Within PBE+D3, ordered Cd0.625Zn0.375S0.875Se0.125 (#160) is found to have a volume of 23.6 Å³ per atom.

HgB2ZrO6 (#148) was studied in PBE, where its volume equals 11.7 Å³ per atom.

ordered Sb2Se0.5Te2.5 (#8) (at a pressure of 4 GPa) was studied in r2SCAN+rVV10, where its volume equals 28.7 Å³ per atom.

Within PBEsol, Co3NiSi4 (#146) (ε_[1-100] = -3%, uniaxial) is found to have a volume of 10.5 Å³ per atom.

CoCO3 (R-3c) (spins alternating (10-10) planes) was studied in PBE, where its volume equals 9.5 Å³ per atom. In experiments on CoCO3 (R-3c), the volume is 9.39 Å³/atom (diffraction).

Within MEAM (force field), Co3Cu (P-3m1) (+1.5% biaxial strain in the (11-20) plane) is found to have a volume of 11.5 Å³ per atom.

Within EAM (force field), TaCoMo (#156) is found to have a volume of 15.2 Å³ per atom.

Within PBE, In3Li5O4 (C2/m) is found to have a volume of 14.2 Å³ per atom.